First-principles data

| compound | space group | experiment | theory | mean atomic volume [Å³/atom] |
|---|---|---|---|---|
| monoclinic silicon diselenide | P2_1/c, #14 | SiSe2 (Ibam): volume = 28.28 Å³/atom (diffraction) | r²SCAN+rVV10 | 26.6 |